PBEsol gives IrAlO₄ [No. 109] (+2% strain along [110], no Poisson relaxation) an electronic density of states near the Fermi level (within about 0.4 eV) of 0.357 states/eV per atom, a ΔE vs. the undeformed cell of 3.605 meV/atom and a uniaxial stress σ (positive in tension) of 6.394 GPa.
PBEsol gives La3TiO4Cl5 [Pnma] an effective mass of electrons of 2.19 m0.
PBEsol gives W₂Mo₂CrC₅ [No. 8] an electronic density of states near the Fermi level (within about 0.4 eV) of 0.237 states/eV per atom and an energy relative to the Amm2 ordering with 25% unlike pairs of -3.926 meV/atom.
rVV10 gives C₂₀H₁₈N₄ [No. 2] a cell volume per atom of 9 A^3/atom. In the lab, it shows a volume of 9.66 Å³/atom (110 K, diffraction).
r2SCAN predicts that BiGaO₂S [No. 99] has a bulk elastic modulus of 109 GPa.
PBEsol gives Gd₂CN₂O₂ [No. 164] (lattice fixed to that of Ho₂CN₂O₂) a total magnetic moment per atom of 2.0 Bohr magnetons per atom.
PBEsol predicts that Nb3MoAl4 [Fmm2] has an electronic density of states near the Fermi level (within about 0.4 eV) of 0.698 states/eV per atom.
LDA predicts that Cu3AuAg2Zn8 [Pm] (at 5 GPa) (remark: doubtful: the cells may differ in a second way, such as a distortion that only some of them made, so their differences needn't come from the stated change) has an electronic density of states near the Fermi level (within about 0.4 eV) of 0.273 states/eV per atom.
PET-OMAD-S (machine-learned potential) predicts that GeSn₃TeSe₃ [No. 74] (Imma ordering, 42% unlike pairs) has a formation energy per atom of -0.3 eV per atom.
TASK predicts that Ge2Bi2Te5 [Cm] (+1.6% biaxial strain in the (100) plane) has a calculated E_g of 0.5 eV.
TASK predicts that SrAg₂SnSe₄ [No. 121] (lattice fixed to that of CaAg₂SnSe₄) has a calculated minimum vertical band gap of 1.747 eV.
HSE06 predicts that Hf₂FeCu [No. 123] (remark: without LO-TO splitting) has a highest Γ-point phonon frequency of 218 cm⁻¹.